Calculated properties

optB88-vdW gives VMoS3Se (P3m1) a net magnetic moment of 0.1 μB per atom. PBEsol+DMFT gives GaRh2BaAs (I4mm) ((100) in-plane biaxial strain of -1%) a computed band gap of 0.0 eV. DFT (PBEsol) predicts that Ag2ZrY (Amm2) (remark: without LO-TO splitting) has a highest zone-center phonon frequency of 179 cm⁻¹. HSEsol gives Al2AgLiS4 (I-4) (at the lattice parameters of LiAgAl2Se4) a lowest optical phonon at the zone centre (negative if imaginary) of 59.19 cm⁻¹. hybrid DFT (HSE06) gives zinc monosulfide (P3m1) a lattice constant a of 3.836 Å, a lattice constant c of 31.34 Å, a density of 4.053 g/cm³, a mean distance to the nearest neighbour of 2.349 Å, a shortest distance from Zn to its first shell of neighbours of 2.348 Å and a longest distance from Zn to its first shell of neighbours of 2.353 Å. Measurements on ZnS (wurtzite, P63mc) find a density of 4.1 g/cm³ (300 K). TASK predicts that Al3P2As (P3m1) ((0001) in-plane biaxial strain of +2.25%) has a computed band gap of 2.3 eV. DFT-LDA predicts that BiSbSe3 (Pmn21) has a formation energy of -0.3 eV per atom. DFT (PBEsol) gives IrLi3O4 (Cmmm) (remark: not the ground state) a lowest optical phonon at the zone centre (negative if imaginary) of 43.20 cm⁻¹. DFT (PBEsol) predicts that AuBa2P (Fm-3m) (remark: doubtful) has a mean electronic relative permittivity of 20.45 and a long-wavelength refractive index (mean over directions) of 4.522. DFT-LDA gives Ba2AlTaO6 (Fm-3m) a mean electron effective mass of 0.78 electron masses. DFT (PBEsol) gives titanium(IV) oxide (Ibam) a computed smallest direct gap of 3.470 eV. Experimentally, TiO2 (anatase, I41/amd) has a smallest direct gap of 3.98 eV (experiment quoted from earlier work). DFT (PBEsol) gives ZrSc2Zn2 (I4/mmm) (remark: doubtful) an electron-phonon coupling constant λ of 0.544. hybrid DFT (HSE06) predicts that GaSr2O4 (I4/mmm) has a shear modulus (Hill average) of 29.45 GPa, a Young's modulus (Hill average) of 81.44 GPa, an elastic constant C11 of 180.2 GPa, an elastic constant C12 of 70.93 GPa, an elastic constant C13 of 80.37 GPa and an elastic constant C33 of 227.2 GPa. HISS+SOC gives AlMo2TiN4 (P3m1) a density of states within about 0.2 eV of the Fermi level of 0.233 states/eV per atom. PET-OMat-S (machine-learned potential) gives Nb3Ta3As3Sb2P (C2) a shear modulus (Hill average) of 79.55 GPa, a Young's modulus (Hill average) of 203.9 GPa, a highest zone-centre vibration of the computed cell of 335.6 cm⁻¹, an energy of mixing from TaNbAsP and TaNbAsSb in the Imm2 structure of 40.78 meV/atom, a Poisson's ratio (Hill average) of 0.282 and a longitudinal speed of sound in a polycrystal of 5.181 km/s. HSE06+BSE gives MoInO4F (C2/m) (at p = 6 GPa) a binding energy of the lowest direct exciton of 1.615 eV, an energy of the lowest bright exciton of 4.123 eV and a refractive index at 589 nm with excitons of 1.951. hybrid DFT (HSE06) gives AgLi3Cl4 (R3m) a volume of 22 Å³ per atom. N12 gives Sr2BaAs2 (P-3m1) an elastic constant C44 of 24.65 GPa, a highest zone-centre vibration of the computed cell of 150.7 cm⁻¹, a Poisson's ratio (Hill average) of 0.288, a longitudinal speed of sound in a polycrystal of 3.400 km/s, a transverse speed of sound in a polycrystal of 1.856 km/s and an elastic Debye temperature of 187.7 K. HSE03+SOC gives CuPtBaGe2 (I-4m2) a volume of 21 Å³ per atom. MACE-MPA-0+D3(BJ) (machine-learned potential) predicts that Hg4Be2TeSe5 (Cm) has a formation energy of -0.3 eV per atom. DFT (r2SCAN) gives AlCuAu4 (Cmmm) a volume of 16 Å³ per atom. hybrid DFT (HSE06) predicts that GaZnCuSe3 (Cm) has a computed smallest direct gap of 1.171 eV. r2SCAN+rVV10 gives D022 Pt3V a formation energy of -0.5 eV per atom. Measurements on Pt3V (I4/mmm) find a formation enthalpy of -110 kJ/mol (direct synthesis calorimetry at 1473 K). DFT (PBEsol) gives Pb5S2Se2Te (R3m) a computed band gap of 0.3 eV. MS-B86bl gives Hf2PbBaO6 (Imm2) a mean electron effective mass of 0.42 electron masses. DFT (r2SCAN) gives CaGeTe2 (R-3m) a lowest optical phonon at the zone centre (negative if imaginary) of 42.52 cm⁻¹, a mean electronic relative permittivity of 11.93 and a long-wavelength refractive index (mean over directions) of 3.454. hybrid DFT (HSE06) predicts that V5Au (Cmmm) (remark: without LO-TO splitting) has a highest zone-center phonon frequency of 320 cm⁻¹. hybrid DFT (HSE06) predicts that AlIn3P2As2 (Amm2) (uniaxial ε_[001] = +1.5%, ε⊥ = 0) (remark: without LO-TO splitting) has a highest zone-center phonon frequency of 360 cm⁻¹. r2SCAN+SOC gives Hf2Ge (I4/mcm) ([100] axis strained uniaxially by +3%) an energy relative to the unstrained cell of 11.87 meV/atom and a uniaxial stress, positive in tension of 6.536 GPa. OFR2 predicts that Ga4Mo2Ti5Hf (C2/m) ((001) in-plane biaxial strain of +2.4%) has a density of states within about 0.4 eV of the Fermi level of 0.615 states/eV per atom. SCAN predicts that InB2P2Sb (P3m1) has a density of states within about 0.2 eV of the Fermi level of 0.080 states/eV per atom. MACE-MPA-0 (machine-learned potential) predicts that Al2Ga3P4Sb (R3m) has a shear modulus (Hill average) of 35.90 GPa, a Young's modulus (Hill average) of 93.10 GPa, an elastic constant C11 of 126.2 GPa, an elastic constant C12 of 49.48 GPa, an elastic constant C13 of 47.48 GPa and an elastic constant C33 of 146.5 GPa.